- europium dicarbide (EuC2) [I4/mmm]: r²SCAN cell volume per atom 16.7 Å³ per atom; vs observed: EuC2 (C2/c): volume 18.70 Å³/atom (298 K, diffraction)
- RuRb2O2Cl4 [I4/mmm]: LDA (remark: doubtful) electron band mass 7.52 m₀
- CdSiN2 [I-42d], at 20 GPa: r²SCAN ε_s 9.6
- Ga3NPSb [P3m1], at 6 GPa: PBEsol (remark: without LO-TO splitting) highest phonon wavenumber at q = 0 (without LO–TO splitting) 578 cm⁻¹